Computed values

At the LDA level, substitutional Cl on the Se site (Cl_Se) in Ti5Se4 in I4/m (1 in 12) shows a DOS within ~0.4 eV of E_F of 0.750 states/eV per atom.
At the PBEsol level, La2Ta2O5Se2 in I4/mmm shows a DOS within ~0.4 eV of E_F of 0.336 states/eV per atom, a modulus of rigidity (Hill average) of 60.50 GPa, a Hill Young's modulus E_H of 156.2 GPa, an elastic stiffness coefficient c11 of 281.5 GPa, an elastic stiffness coefficient c12 of 98.04 GPa and an elastic stiffness coefficient c13 of 61.46 GPa.
At the BEEF-vdW level, a neutral Te vacancy (next to 3 Ag and 3 Sb) in AgSbTe2 in P-3m1 (36-atom cell) shows a DOS within ~0.4 eV of E_F of 0.408 states/eV per atom.
At the r²SCAN+rVV10+SOC level, substitutional Sb on the vanadium site (Sb_V) in C15 TaV2 (1 in 16) shows a DOS within ~0.4 eV of E_F of 0.865 states/eV per atom.
At the BEEF-vdW level, Heusler Co2FeSi shows a DOS within ~0.4 eV of E_F of 1.054 states/eV per atom, a spin polarization near E_F of -66.77 % and a maximum atom-resolved spin moment of 2.790 μB. As measured, it has an ordered moment of 2.6 μB (L2_1 full Heusler, for Fe, 300 K, XMCD at L2).
At the HSE06 level, a neutral Si monovacancy (V_Si) (site 4 of 4) in Ge7Si4C3 in R3m (42-atom cell) shows a DOS within ~0.4 eV of E_F of 0.117 states/eV per atom.
According to PBEsol, SrCa5Zn6 in C2/m has a DOS within ~0.4 eV of E_F of 0.655 states/eV per atom.
According to HSE06, Hf2Si in I4/mcm has a DOS within ~0.4 eV of E_F of 0.300 states/eV per atom.